DFT results

Formula  Space group  Case  measured  Functional  Result
monoclinic Na<sub>3</sub>BiO<sub>4</sub>  P2/c  Zr substituting for Bi (Zr<sub>Bi</sub>), 1 in 4  undoped Na3BiO4 (monoclinic, P2/c): band gap = 2.61 eV (powder)  DFT-PBEsol  computed widest gap near the Fermi level 2.439 eV; computed gap between filled and empty levels 0.000 eV
monoclinic Mg<sub>2</sub>CdZn<sub>3</sub>O<sub>6</sub>  Cm  -  -  SevenNet-l3i5 (machine-learned potential)  formation energy -1.7 eV per atom